Calculations on the (110) surface of FeF2 (C2/m) (12.0 Å film) with r²SCAN (remark: not the ground state; doubtful: it includes the strain energy of another functional's geometry) yield an E_surf of 0.38 J/m^2.

Calculations on the Si_C defect (next to 6 Zr) in trigonal ordered Hf₀.₅Zr₁.₅C (P3̄m1) (1 in 12) with r²SCAN yield a lattice constant a of 6.700 angstrom, a unit-cell edge length c of 5.417 angstrom, an average distance from the dopant site to its 6 nearest neighbors of 2.533 angstrom and an atomic volume change ΔΩ/Ω0 of 2.173 %.

Calculations on trigonal NbMo₂CrN₄ (P3m1) with GAM yield an electronic DOS in a window of about ±0.4 eV centered on the Fermi energy of 0.558 states/eV per atom.

With HSE06, we obtain for the neutral Va_B defect in hexagonal CaVB₄ (P6/mmm) (24-atom cell) an electronic DOS in a window of about ±0.4 eV centered on the Fermi energy of 0.244 states/eV per atom.

With r²SCAN, we obtain for Se substituting for O (site 1 of 3) in NaPb2O6I (P21/c) (1 in 24) a substitutional energy of 3.12 eV.

With HSE06, we obtain for a (0 0 1)-oriented monoclinic Zr₃Cu₄Al₂ surface (C2/m) (14.1 Å film) (remark: doubtful: it includes the strain energy of another functional's geometry) an E_surf of 1.54 J/m^2.

With GGA-PBEsol, we obtain for the neutral Vac_Zr defect in tetragonal Zr₂AgS₄ (I4₁/amd) (28-atom cell) an electronic DOS in a window of about ±0.4 eV centered on the Fermi energy of 0.098 states/eV per atom.

Calculations on the Ca_Pt defect in fluorite-type PtSn₂ (1 in 8) with HSE06 yield an electronic DOS in a window of about ±0.4 eV centered on the Fermi energy of 0.323 states/eV per atom.

Calculations on orthorhombic MgTi₄N₅ (Immm) with HISS yield a calculated E_gap of 0.00 eV.

Calculations on the Ga_Al defect in rhombohedral BaPd₂Al (R3̄m) (1 in 8) with r²SCAN yield a lattice constant a of 4.392 angstrom, a unit-cell edge length c of 17.07 angstrom, an average distance from the dopant site to its 6 nearest neighbors of 2.596 angstrom and an atomic volume change ΔΩ/Ω0 of -0.054 %.

Calculations on BaNb2O6 (Pbam) with vdW-DF3-opt2 yield a calculated widest DOS gap near the Fermi level EF of 2.661 eV and a calculated energy gap between occupied and unoccupied states of 2.661 eV. In experiments on BaNb2O6 (C2221), the band gap is 3.77 eV (powder, diffuse reflectance).

Calculations on Si substituting for Ga in Y2Cu4GaAl3 (P-4m2) (1 in 4) with r²SCAN yield a substitutional energy of -0.14 eV.